Simulation summary

formula	space group	system	method	remark	result	observed
ordered MgTe0.25S0.25Se0.5	No. 6	-	AM05	-	average volume per atom 27.0 Å³/atom	-
HfSnO4	No. 14	+2% uniaxial strain along [001]	DFT (PBEsol)	-	softest optical mode frequency at q = 0 (negative if unstable) 89.73 cm-1; mean electronic dielectric constant ε∞ 4.605; directionally averaged long-wavelength refractive index 2.146	-
ordered Hf0.125Ti0.875Si	No. 6	-2.4% uniaxial strain along [100]	r2SCAN meta-GGA	-	distance from silicon to the furthest atom in its first coordination sphere 2.815 Å; avg. transverse strain εT 0.591 %	-
WCu5	P6322	at 9 GPa	DFT (PBE)	-	average volume per atom 12.2 Å³/atom	-
Rb2AuInBr6	No. 225	on the lattice of Rb2AuInI6	HSE06 hybrid DFT	-	theoretical direct band gap 0.253 eV	-
CoNi4Si10	Immm	-	DFT (PBEsol)	-	electronic density of states near the Fermi level (within about 0.4 eV) 0.223 states/eV per atom	-
LaTaO4	No. 115	on the lattice of YTaO4	r2SCAN meta-GGA	without LO-TO splitting	highest phonon wavenumber at q = 0 (without LO–TO splitting) 749 cm-1	unstrained LaTaO4 (P21/c): highest zone-centre phonon = 832 cm⁻¹ (polycrystal, 97.5% dense, infrared reflectivity fit)
BSb	-	freestanding sheet, +2.4% biaxial strain in its plane	r2SCAN meta-GGA	-	E_vac − E_CBM 4.26 eV	-
As4Sb2STe8	No. 12	-	PET-MAD-S 1.6 (machine-learned potential)	doubtful: it includes the strain energy of another functional's geometry	ΔHf -0.02 eV/atom	-
AsVSe4	No. 187	-	optB88-vdW	-	electron spin polarization in an energy window around EF -23.66 %; largest on-site spin moment 1.094 Bohr magnetons	-
LaYTi2O6	P4/mmm	-	SevenNet-0 (machine-learned potential)	without LO-TO splitting	highest phonon wavenumber at q = 0 (without LO–TO splitting) 664 cm-1	-
ordered Zr0.75Ti0.25O2	No. 121	+1.5% biaxial strain in the (001) plane	r2SCAN meta-GGA	doubtful	electron effective mass 2.59 m_0	-